{"compound": "Ba2SrLa3Ca6", "space_group": "#107", "system": "(110)-plane biaxial strain: -1.5%", "method": "GGA-PBEsol", "D(E) averaged from about 0.4 eV below to about 0.4 eV above EF [states/eV per atom]": 1.492, "strain energy [meV per atom]": 1.165, "avg. in-plane stress (+ = tension) [GPa]": -0.300}
{"compound": "AuLiIn2O4", "space_group": "P-6m2", "system": "at 4 GPa", "method": "GGA-PBEsol", "D(E) averaged from about 0.2 eV below to about 0.2 eV above EF [states/eV per atom]": 0.122}
{"compound": "CaLa2ZrO6", "space_group": "#148", "method": "r²SCAN", "remark": "without LO-TO splitting", "highest-frequency Γ mode without LO–TO splitting [cm^-1]": 673}
{"compound": "NbSi", "space_group": "#63", "method": "HSE", "D(E) averaged from about 0.2 eV below to about 0.2 eV above EF [states/eV per atom]": 0.430, "average vF [10⁵ m/s]": 6.393}
{"compound": "Au2MgZn", "space_group": "#123", "method": "PBEsol+SOC", "D(E) averaged from about 0.2 eV below to about 0.2 eV above EF [states/eV per atom]": 0.248}
{"compound": "PdAuZn", "space_group": "#8", "system": "under biaxial strain of -2.25% in the (001) plane, other dimensions fixed", "method": "r²SCAN", "calculated Eg [eV]": 0.0}
{"compound": "strontium scandate", "space_group": "#40", "method": "rigid-ion Morse (force field)", "average volume per atom [Å³/atom]": 18}
{"compound": "PtNi2Ga3", "space_group": "#123", "method": "BEEF-vdW", "lowest zone-center optical phonon frequency (negative if imaginary) [cm^-1]": 50.95}
{"compound": "Al5P3Sb2", "space_group": "I-4m2", "method": "WC", "remark": "doubtful: it includes the strain energy of another functional's geometry", "E_form [eV/atom]": -0.4}
{"compound": "CuAu-I-type MnPd", "system": "-2.25% strain applied along the [110] axis", "method": "DFT-LDA", "average volume per atom [Å³/atom]": 13, "measured": "unstrained MnPd (P4/mmm): volume = 14.84 Å³/atom (diffraction)"}
{"compound": "PbGeTe4", "space_group": "#97", "method": "LDA+SOC", "remark": "doubtful: it includes the strain energy of another functional's geometry", "E_form [eV/atom]": 0.0}
{"compound": "ZnLaSn", "space_group": "#129", "method": "HSE", "calculated Eg [eV]": 0.0}
{"compound": "Al5P2As3", "space_group": "#5", "method": "r²SCAN", "static relative permittivity": 10}
{"compound": "Nb6RhAu", "space_group": "Pm-3", "method": "DFT-LDA", "remark": "doubtful: it includes the strain energy of another functional's geometry", "mixing enthalpy with respect to Pm-3n Nb3Rh and Pm-3n Nb3Au [meV per atom]": -2.486}
{"compound": "MgBeGe2P4", "space_group": "#82", "system": "(110)-plane biaxial strain: +1%", "method": "HSE", "average volume per atom [Å³/atom]": 20}
{"compound": "YRu2P2", "space_group": "#139", "method": "r²SCAN", "remark": "without LO-TO splitting", "highest-frequency Γ mode without LO–TO splitting [cm^-1]": 415}
{"compound": "Y5SbAs4", "space_group": "#71", "method": "r²SCAN", "D(E) averaged from about 0.2 eV below to about 0.2 eV above EF [states/eV per atom]": 0.088}
{"compound": "Sc3CoNi2", "space_group": "#123", "method": "GGA-PBEsol", "D(E) averaged from about 0.4 eV below to about 0.4 eV above EF [states/eV per atom]": 0.663, "electron spin polarization in an energy window around EF [%]": 1.83, "largest atomic spin magnetic moment [μB]": 0.390}
{"compound": "Hf3NbC2N2", "space_group": "#25", "method": "GGA-PBEsol", "E_form [eV/atom]": -1.4}
{"compound": "Li2GeSe3", "space_group": "Imm2", "method": "GGA-PBEsol", "CBM effective mass [m_0]": 0.33}
{"compound": "beryllium peroxide", "space_group": "#205", "method": "AM05", "lowest zone-center optical phonon frequency (negative if imaginary) [cm^-1]": 374.7, "mean clamped-ion dielectric constant": 3.792, "long-wavelength index of refraction (isotropic average)": 1.947, "birefringence Δn (ne − no)": 0.000}
{"compound": "InAl2P2As", "space_group": "#119", "system": "ε = -3.6% along [110], all other strain components zero", "method": "HSEsol", "calculated Eg [eV]": 1.8}
{"compound": "AlGaN2", "space_group": "P-4m2", "system": "2 + 2 superlattice", "method": "GLLB-SC", "calculated Eg [eV]": 4.4}
{"compound": "Sr3Ti2ZrO9", "space_group": "P-3m1", "system": "+2.4% biaxial strain in the (0001) plane, other dimensions held", "method": "GGA-PBEsol", "remark": "without LO-TO splitting", "highest-frequency Γ mode without LO–TO splitting [cm^-1]": 786}